DFT results

[DFT (PBEsol)] (112̄0)-oriented Al₅P₃As₂ surface in No. 160, slab thickness = 5.9 Å: theoretical bandgap = 0.3 eV
[DFT (PBE)] Li3Ga2 in R-3m, (0001) surface, 4.6 Å film: density of states within about 0.2 eV of the Fermi energy = 0.520 states/eV per atom
[r2SCAN meta-GGA] Rh₂Ba in No. 227, substitutional Sr on the Ba site (Sr_Ba), substitution level 1/8: lattice constant a = 7.852 Å, average distance from the dopant site to its 16 nearest neighbors = 3.222 Å, relative change in volume per atom = -0.457 %
[DFT-LDA] GaAl2P3 in P3m1: lattice constant a = 3.834 Å, c lattice constant = 9.383 Å
[SevenNet-l3i5 (machine-learned potential)] Mn3Ir in P63/mmc, (10-10) surface, 13.4 Å film: surface energy = 2.4 J/m^2
[DFT (PBE)] HfO2 in P42/nmc, N substituting for O, under -2% of biaxial strain in the (001) plane, 25% N (remark: doubtful: the moment doesn't fit the electron count, so bands are partly filled on this k-mesh): theoretical largest gap near EF = 2.402 eV, theoretical E_LUMO − E_HOMO = 0.000 eV; vs expt.: undoped HfO2 (phase not stated): band gap = 5.5 eV
[DFT (PBE)] Ge3Si3P4As2, Sn substituting for As (next to 2 Ge and 1 Si) in a sheet, 1 in 6 (remark: doubtful: it includes the strain energy of another functional's geometry): substitution energy E_sub = 1.1 eV
[DFT-LDA] BiYSe₂ in No. 123: density of states within about 0.4 eV of the Fermi energy = 0.585 states/eV per atom
[DFT (PBEsol)] hexagonal yttrium oxysulfide: E_f = -3.3 eV atom⁻¹
[DFT (PBE)] InSc₄N₅ in No. 87: mean atomic volume = 12 Å³ per atom
[r2SCAN meta-GGA] (111)-oriented Ru₃Sb surface in No. 221, slab thickness = 4.5 Å (remark: doubtful: it includes the strain energy of another functional's geometry): surface energy = 1.1 J/m^2
[DFT (PBEsol)] NiPdGe₂ in No. 26: E_f = -0.4 eV atom⁻¹
[Stillinger-Weber (force field)] Zn₁₀S₆Te₃Se in No. 1: mean atomic volume = 23 Å³ per atom
[DFT (PBE)] mercury (Hg) in No. 191: mean atomic volume = 30 Å³ per atom; vs expt.: Hg (P21/c): volume = 45.13 Å³/atom (diffraction)
[r2SCAN meta-GGA] SnSi₂ in No. 156, neutral Sn vacancy (V_Sn) (site 1 of 4), 36-atom supercell: mean outward relaxation of the nearest neighbours around the defect = -0.705 Å, greatest distance moved by any host atom = 0.780 Å
[SevenNet-l3i5 (machine-learned potential)] NiRuSi₄ in No. 123 (remark: doubtful: it relaxed to a cell whose proportions differ from the given one's by over 8%): Voigt–Reuss–Hill shear modulus = 26.29 GPa, E_VRH = 74.83 GPa, C11 = 184.3 GPa, C12 = 161.2 GPa, C13 = 148.1 GPa, C33 = 179.7 GPa
[DFT (PBEsol)] (001)-oriented SnGe₂O₆ surface in No. 15, slab thickness = 8.0 Å: mean NN distance = 1.826 Å, slab thickness d between the centres of the outermost atoms = 7.286 Å, min. internuclear distance = 1.732 Å
[GLLB-SC] Zn₄CdMgS₄Se₂ in No. 21: hole effective mass mh* harmonically averaged over directions = 0.432 m₀
[DFT (PBE)] (100)-oriented CdPdHf₄ surface in No. 12, slab thickness = 5.9 Å: surface energy = 2.6 J/m^2
[DFT (PBE)] BiSnSbTe₄ in No. 12, two-dimensional (2D) nanosheet, number of layers: 1: ionization potential = 5.0 eV
[PBE+D3] AlGa₂P₃ in No. 186, substitutional Si on the P site (Si_P) (next to 3 Al and 1 Ga), substitution level 1/18: theoretical largest gap near EF = 1.169 eV, theoretical E_LUMO − E_HOMO = 0.000 eV
[r2SCAN meta-GGA] MoNbTiSi₆ in No. 3, neutral Mo vacancy (V_Mo), 36-atom supercell: density of states within about 0.4 eV of the Fermi energy = 0.301 states/eV per atom
[r2SCAN meta-GGA] Al₃YIn₂N₆ in No. 8: theoretical bandgap = 2.0 eV
[r2SCAN meta-GGA] calcium copper oxychloride (Ca₂CuO₂Cl₂) in No. 139: density of states within about 0.2 eV of the Fermi energy = 0.117 states/eV per atom
[DFT (PBEsol)] Ti2SnGeO8 in P-1: transverse sound velocity vt of the polycrystalline aggregate = 4.454 km s⁻¹, Debye temperature from elastic constants = 673.4 K
[DFT (PBEsol)] tellurium dioxide (TeO₂) in No. 19, (010) surface plane, slab thickness = 9.9 Å: mean NN distance = 1.890 Å, slab thickness d between the centres of the outermost atoms = 9.317 Å, min. internuclear distance = 1.813 Å
[HSE06@PBE] InCl in Cmcm, (100) surface, 6.4 Å film: theoretical bandgap = 2.5 eV
[DFT (PBEsol)] (001)-oriented Sn₂MgO₅ surface in No. 63, slab thickness = 10.2 Å: CBM depth below vacuum = 5.6 eV
[DFT-LDA] (110)-oriented rock salt tin selenide surface, slab thickness = 10.5 Å (remark: doubtful: it includes the strain energy of another functional's geometry): surface energy = 0.6 J/m^2
[r2SCAN meta-GGA] (101)-oriented C16 FeZr₂ surface, slab thickness = 8.3 Å: density of states within about 0.2 eV of the Fermi energy = 1.139 states/eV per atom
[r2SCAN0] Ga4SeS3 in P3m1, under -2.4% of biaxial strain in the (0001) plane: theoretical largest gap near EF = 3.286 eV, theoretical E_LUMO − E_HOMO = 3.286 eV
[PW91] In₂Ag₉Au in No. 123 (remark: doubtful): density of states within about 0.4 eV of the Fermi energy = 0.269 states/eV per atom